crystal; space group; system; theory; remark; result; lab value
MnGa4; Im-3m; -; revTPSS; -; a 5.526 angstrom; a = 5.596 Å (cubic PtHg4 type, 300 K, powder X-ray diffraction)
boron subphosphide; No. 166; -; DFT (PBEsol); -; lattice constant c 11.789 angstrom; a = 5.984, c = 11.85 Å (rhombohedral)
berthierite (FeSb2S4); -; -; rev-vdW-DF2; -; Fe spin moment 0.00 Bohr magnetons; -
alpha-magnesium dihydride; No. 136; -; SCAN; -; formation energy from the elements -0.28 eV per atom; formation enthalpy = -76.1 kJ/mol (298 K)
CeWO4Cl; No. 7; on the r2SCAN+U structure; mTASK; -; calculated smallest direct band-gap energy E_g,dir 0.60 eV; -
BaFeSi4O10; No. 130; -; PBE+D3; D3 may have made this false; "isotropic shear modulus 25.6 GPa; isotropic Young's modulus 69.7 GPa; isotropic transverse contraction ratio 0.361; stiffness matrix element C11 142 GPa; stiffness matrix element C12 92.0 GPa; stiffness matrix element C13 58.1 GPa"; -
tongbaite (trichromium dicarbide); -; -; DFT (PBEsol); -; "a 5.425 angstrom; b 2.762 angstrom; lattice constant c 11.356 angstrom"; a = 5.533, b = 2.829, c = 11.472 Å (diffraction, on the paper's own axes)
europium iron garnet (EuIG); -; -; HSE06+D3; -; K_0 168 GPa; bulk modulus = 155 GPa (garnet, single crystal, 298 K, from single-crystal stiffnesses)
gallium(III) chloride; No. 12; -; r2SCAN meta-GGA; -; formation energy from the elements -1.32 eV per atom; formation enthalpy = -525 kJ/mol (298 K, thermochemical tables)
monocalcium gallate; No. 33; -; RPBE; -; "a 10.536 angstrom; b 8.000 angstrom; lattice constant c 9.376 angstrom"; a = 10.189, b = 7.725, c = 9.032 Å (diffraction, on the paper's own axes)
CdCl2-type NiI2; R-3m; -; OFR2; -; Ni spin moment 1.32 Bohr magnetons; ordered moment = 1.6 μB (for Ni, at 4.2 K)
rock-salt thorium(IV) carbide; No. 225; -; HSE06 hybrid DFT; -; V/N 19.2 Å³/atom; -